We ran WC on TiSi$_{4}$C$_{5}$ [I$\bar{4}$, no. 82] and found that its calculated smallest valence-to-conduction band gap at the same k-point is 1.886 eV.
When Ga2AlN2P [P3m1] (-2% biaxial strain in the (11-20) plane) is calculated with GGA-PBEsol (remark: doubtful), the bulk resistivity at room temperature is 50.5 micro-ohm cm.
Experimentally, SrMoO4 (I41/a) has a volume of 14.55 Å³/atom (diffraction). We ran r²SCAN on scheelite-type strontium molybdate [I4$_{1}$/a, no. 88] and found that its volume is 14.6 A^3/atom.
We ran GGA-PBEsol on ordered Hf$_{1.5}$Zr$_{0.5}$NiGa$_{3}$ [R3m, no. 160] and found that its incompressibility is 145 GPa.
When Li3MoO3F3 [R3] (-2% biaxial strain in the (0001) plane) is calculated with DD-PBE0, the calculated VBM–CBM gap is 7.29 eV.
We ran GGA-PBEsol on LuInSi$_{2}$O$_{7}$ [C2, no. 5] and found that its polycrystalline longitudinal sound velocity is 6.510 km s⁻¹, its aggregate shear-wave velocity V$_{S}$ is 3.346 km s⁻¹ and its Debye characteristic temperature from elastic data is 483.2 K.
We ran r2SCAN+D3(BJ) on Sn$_{3}$S$_{4}$Se$_{2}$ [C2/m, no. 12] (uniaxially strained by -4.5% along [010]) and found that its d$_{max}$ from Se to its first coordination shell is 2.717 Å and its mean ε$_{trans}$ is 1.127 %.
We ran PBEsol+DMFT on manganese tetrathiomolybdate [P2/m, no. 10] and found that its maximum dynamically screened moment of a d shell in the paramagnetic state is 3.015 μ_B and its largest equal-time local magnetic moment of any d shell is 3.280 μ_B.